{"compound": "ScAuSi (scandium gold silicide)", "space_group": "P-6m2, no. 187", "method": "AM05", "volume [Å³/atom]": 17.2, "experiment": "volume 17.42 Å³/atom (diffraction)"}
{"compound": "NbMo3N4 (niobium molybdenum nitride)", "space_group": "P-3m1, no. 164", "method": "DFT (PBE)", "volume [Å³/atom]": 10.3}
{"compound": "In3Ag5O4 (indium silver oxide)", "space_group": "Cm, no. 8", "system": "at a pressure of 10 GPa", "method": "PET-OMAD-S (machine-learned potential)", "volume [Å³/atom]": 15.7}
{"compound": "bismuth nickel oxide (BiNiO3)", "space_group": "R3c, no. 161", "method": "SevenNet-l3i5 (machine-learned potential)", "remark": "doubtful: it relaxed to a cell whose proportions differ from the given one's by over 8%", "volume [Å³/atom]": 12.8}
{"compound": "YBa2NbO6 (yttrium barium niobium oxide)", "space_group": "P4/mmm, no. 123", "method": "MACE-MPA-0 (machine-learned potential)", "volume [Å³/atom]": 15.9, "experiment": "YBa2NbO6 (Fm-3m): volume 14.99 Å³/atom (diffraction)"}
{"compound": "ordered InP0.5As0.5", "space_group": "C2, no. 5", "method": "PET-MAD-S 1.6 (machine-learned potential)", "volume [Å³/atom]": 27.0}
{"compound": "carborundum (SiC)", "space_group": "R3m, no. 160", "method": "rev-vdW-DF2", "volume [Å³/atom]": 15.1, "experiment": "SiC (P3m1): volume 10.34 Å³/atom (diffraction)"}
{"compound": "HfSi4C3Ge2", "space_group": "I-4m2, no. 119", "system": "-2% uniaxial deformation along [001]", "method": "PET-OMat-S (machine-learned potential)", "volume [Å³/atom]": 15.4}
{"compound": "rutile ruthenium oxide", "system": "(001)-plane biaxial strain: -3.6%", "method": "DFT (PBEsol)", "volume [Å³/atom]": 9.8, "experiment": "unstrained RuO2 (P42/mnm): volume 10.46 Å³/atom (diffraction)"}
{"compound": "TaNb2WC4", "space_group": "R3m", "method": "DFT (PBE)", "volume [Å³/atom]": 11.1}
{"compound": "GaTlSSe", "space_group": "P-6m2, no. 187", "system": "+2% uniaxial deformation along [11-20]", "method": "rVV10", "volume [Å³/atom]": 27.4}
{"compound": "Al3B5N8", "space_group": "P3m1", "method": "r2SCAN+D3(BJ)", "volume [Å³/atom]": 10.1}
{"compound": "rock-salt TiN", "space_group": "Fm-3m", "system": "+3% biaxial strain in the (110) plane", "method": "r2SCAN meta-GGA", "volume [Å³/atom]": 9.9, "experiment": "unstrained TiN (Fm-3m): volume 9.49 Å³/atom (diffraction)"}
{"compound": "ordered CdSe0.2Te0.8", "space_group": "I4/mmm, no. 139", "system": "at a pressure of 2 GPa", "method": "CHGNet 0.3.0 (machine-learned potential)", "remark": "doubtful: it relaxed to a cell whose proportions differ from the given one's by over 8%", "volume [Å³/atom]": 28.0}
{"compound": "ScBa2TaO6", "space_group": "P4/mmm", "method": "SevenNet-0 (machine-learned potential)", "volume [Å³/atom]": 14.4}
{"compound": "Cs3NbO8 (cesium niobium oxide)", "space_group": "I-42m, no. 121", "method": "r2SCAN meta-GGA", "volume [Å³/atom]": 19.1}
{"compound": "MnP-type IrSi", "space_group": "Pnma", "method": "PET-OMat-S (machine-learned potential)", "volume [Å³/atom]": 14.5, "experiment": "volume 13.99 Å³/atom (diffraction)"}
{"compound": "In7P5As2", "space_group": "R3m", "method": "GFN1-xTB (tight binding)", "volume [Å³/atom]": 27.0}
{"compound": "titanium monocarbide (TiC)", "space_group": "P3m1, no. 156", "system": "at a pressure of 4.5 GPa", "method": "GFN1-xTB (tight binding)", "volume [Å³/atom]": 10.5, "experiment": "TiC (Fm-3m) at ambient pressure: volume 10.13 Å³/atom (diffraction)"}
{"compound": "sodium niobium oxide (NaNbO3)", "space_group": "R3c, no. 161", "method": "DFT (PBEsol)", "volume [Å³/atom]": 11.9, "experiment": "volume 11.93 Å³/atom (84 K, diffraction)"}
{"compound": "copper(I) gallium oxide (CuGaO2)", "space_group": "P3m1, no. 156", "system": "at a pressure of 4 GPa", "method": "PBE+D3", "volume [Å³/atom]": 11.8, "experiment": "CuGaO2 (R-3m) at ambient pressure: volume 11.32 Å³/atom (diffraction)"}
{"compound": "NbWO5 (niobium tungsten oxide)", "space_group": "I4mm, no. 107", "method": "DFT (PBEsol)", "volume [Å³/atom]": 18.4}
{"compound": "La4C2N5", "space_group": "C2/m, no. 12", "method": "PET-OMat-S (machine-learned potential)", "volume [Å³/atom]": 14.6}
{"compound": "Zn3MgS2Se2", "space_group": "P3m1, no. 156", "system": "-2.25% uniaxial deformation along [0001]", "method": "DFT (PBE)", "volume [Å³/atom]": 22.3}
{"compound": "Zr2InC MAX phase", "space_group": "P63/mmc", "method": "PET-MAD-S 1.6 (machine-learned potential)", "volume [Å³/atom]": 18.5}
{"compound": "ordered Si0.5Sn0.5", "space_group": "Imm2, no. 44", "method": "DFT (PBE)", "volume [Å³/atom]": 29.4}
{"compound": "CdZnW2O8 (cadmium zinc tungsten oxide)", "space_group": "P2, no. 3", "system": "+1.6% uniaxial deformation along [001]", "method": "CHGNet 0.3.0 (machine-learned potential)", "volume [Å³/atom]": 12.5}
{"compound": "BaSrHf2O6 (barium strontium hafnium oxide)", "space_group": "P4/mmm, no. 123", "system": "-1% uniaxial deformation along [001]", "method": "DFT (PBEsol)", "volume [Å³/atom]": 14.0}
{"compound": "AuCu3-type Pd3Sc", "method": "DFT-LDA", "volume [Å³/atom]": 14.9, "experiment": "volume 15.63 Å³/atom (diffraction)"}
{"compound": "InBiS2Te", "space_group": "Imm2, no. 44", "method": "DFT (PBEsol)", "volume [Å³/atom]": 33.0}
{"compound": "alpha-cristobalite SiO2", "space_group": "P41212", "method": "non-SCC DFTB (tight binding)", "volume [Å³/atom]": 13.5, "experiment": "volume 14.11 Å³/atom (10 K, diffraction)"}
{"compound": "LuNi2B2C", "space_group": "I4/mmm", "method": "CHGNet 0.3.0 (machine-learned potential)", "volume [Å³/atom]": 10.4}